{"compound": "Cd2Hg3S8Zn3", "space_group": "P3m1", "method": "WC", "remark": "doubtful: the gap is so narrow that the bands may be crossed or inverted", "calculated Eg [eV]": 0.1}
{"compound": "CSi5", "space_group": "I-4m2", "system": "-1% axial strain in the [001] direction", "method": "optB88-vdW", "calculated Eg [eV]": 0.0}
{"compound": "LiNaNbO6Ta", "space_group": "R3", "system": "-1.5% isotropic strain within the (11-20) plane", "method": "PBE", "calculated Eg [eV]": 3.1}
{"compound": "half-Heusler PtSnTi", "space_group": "F-43m", "system": "+3% isotropic strain within the (001) plane", "method": "HSE06", "calculated Eg [eV]": 1.1}
{"compound": "GeMgN2", "space_group": "P3m1", "system": "biaxially strained by -2.25% in the (0001) plane, cell otherwise fixed", "method": "PBE0", "calculated Eg [eV]": 2.4, "experiment": "GeMgN2 (Pna21): band gap = 4.28 eV (film, optical transmittance)"}
{"compound": "alpha-HgI2", "space_group": "P42/nmc", "system": "+2.4% biaxial strain in the (001) plane", "method": "GW (G₀W₀@PBE)", "calculated Eg [eV]": 1.9, "experiment": "unstrained HgI2 (tetragonal (red), P42/nmc): band gap = 2.1 eV (single crystal)"}
{"compound": "As3Ga6NP2", "space_group": "P3m1", "system": "constrained to the Al6NP2As3 lattice", "method": "PBEsol", "calculated Eg [eV]": 0.0}